Calculated properties

NaTaCl<sub>6</sub> (sodium hexachlorotantalate) in P2<sub>1</sub>/c, no. 14 | r²SCAN+rVV10 | mean atomic volume 25.2 Å³ per atom [measured: volume = 26.33 Å³/atom (diffraction)]
CaZrO<sub>3</sub> (calcium zirconium trioxide) in R3c, no. 161 | DFT (r2SCAN) | mean atomic volume 13.2 Å³ per atom [measured: CaZrO3 (Pm-3m): volume = 12.99 Å³/atom (diffraction)]